Calculated properties

Co1 Ir2 Si6 in P-3m1, no. 164, -2% uniaxial strain parallel to [1-100]
functional: DFT (PBE)
density of states within about 0.2 eV of the Fermi energy: 0.330 states/eV per atom
ΔE vs. the undeformed cell: 2.251 meV per atom
σ (uniaxial, tension positive): -2.417 GPa

ZrGa2-type TiAl2, -3.6% equibiaxial strain in (001)
functional: EAM (force field)
ΔE vs. the undeformed cell: 28.61 meV per atom
average in-plane normal stress (+ tensile, − compressive): -8.179 GPa

Fe6 Ga6 Sc1 in Immm, no. 71
functional: DFT (PBE)
a: 4.988 Å
lattice parameter b: 8.428 Å
unit-cell parameter c: 8.594 Å
experimental value: a = 5.009, b = 8.431, c = 8.613 Å (diffraction, on the paper's own axes)

Bi1 Na1 O6 Ti2 in C2/m, no. 12, +1% equibiaxial strain in (100)
functional: DFT (PBE)
electron effective mass: 1.68 m₀

Ca2PI in R-3m, +2.4% uniaxial strain along [11-20]
functional: PBE+D3(BJ)
hole effective mass (harmonic mean over directions): 0.657 m₀
ΔE vs. the undeformed cell: 3.340 meV per atom
σ (uniaxial, tension positive): 1.554 GPa

La1 Nb1 O4 in C2/c, no. 15, in the YNbO4 lattice
functional: DFT (PBE)
mean nearest-neighbor separation: 1.955 Å
mean distance d_avg of the 8 nearest atoms from the La site: 2.410 Å

FeGeSi in Ima2
functional: DFT (PBE)
a: 4.852 Å
lattice parameter b: 5.747 Å
unit-cell parameter c: 5.738 Å
mass per unit volume: 6.499 g/cc
mean nearest-neighbor separation: 2.455 Å
minimum first-shell coordination distance d_min of Ge: 2.490 Å

S2 Sb2 Sn1 Te2, atomically thin sheet, under an in-plane biaxial strain of +0.5%
functional: PET-OMAD-S (machine-learned potential)
lowest zone-center optical phonon frequency (negative if imaginary): 25.73 cm⁻¹